DFT results

- WTe2 in P-6m2: r2SCAN+rVV10 formation energy -0.07 eV per atom; vs measured: WTe2 (Pmn21): formation enthalpy = -38 kJ/mol (single crystal, 298.15 K, fluorine combustion calorimetry)
- BaLi4As2 in R-3m: SCAN+rVV10 formation energy -0.98 eV per atom
- In2Bi in Fm-3m: PET-OMat-S (machine-learned potential) formation energy 0.05 eV per atom
- ScPt2Au in P4/mmm: PBEsol formation energy -0.94 eV per atom
- UCo4Al in F-43m: PBEsol formation energy -0.24 eV per atom
- Al4NP2As in Pmm2: r2SCAN formation energy -0.76 eV per atom
- Ba3Zn2Sn2Pb2 in Cm: MACE-MPA-0 (machine-learned potential) formation energy -0.47 eV per atom
- MoAgPt in Cmmm: LDA formation energy 0.06 eV per atom
- MgPb2Sn2Te5 in R3m: PBEsol formation energy -0.42 eV per atom
- Mo5Cr in C2/m: r2SCAN formation energy 0.10 eV per atom
- MgSO in Imm2: RPA@r2SCAN formation energy -1.47 eV per atom
- LaLiF4 in P4/mmm: PET-MAD-S 1.6 (machine-learned potential) formation energy -3.92 eV per atom
- In3Al3As4P2 in Cm: LDA (remark: doubtful: it includes the strain energy of another functional's geometry) formation energy -0.35 eV per atom
- Hf2ZrSiO8 in Cmm2: MACE-MPA-0 (machine-learned potential) formation energy -3.32 eV per atom
- Ti4RuAu in P4/mmm: PBEsol formation energy -0.44 eV per atom
- antiperovskite Cu4N in Pm-3m: PBEsol formation energy 0.25 eV per atom
- Zr3Te2Se in R32: r2SCAN formation energy -1.18 eV per atom
- PbGe2H6 in C2/m: r2SCAN formation energy 0.29 eV per atom
- YGaO3 in Pm-3m: RPA@r2SCAN formation energy -2.78 eV per atom
- RuAu3Al4 in P4/mmm: MACE-MPA-0 (machine-learned potential) formation energy -0.38 eV per atom
- VSi in Fm-3m: PET-OMat-S (machine-learned potential) formation energy 0.00 eV per atom
- alpha-ThSi2-type LaSi2 in I41/amd: LAK (remark: doubtful: it includes the strain energy of another functional's geometry) formation energy -0.61 eV per atom; vs measured: formation enthalpy = -183 kJ/mol (298 K)
- TiPd3 in Pmmn: revTPSS (remark: doubtful: it includes the strain energy of another functional's geometry) formation energy -0.63 eV per atom; vs measured: TiPd3 (P63/mmc): formation enthalpy = -260 kJ/mol, or -0.6737 eV/atom (powder, direct synthesis calorimetry)
- Nb2IrGe2 in P4/mbm: BEEF-vdW formation energy -0.31 eV per atom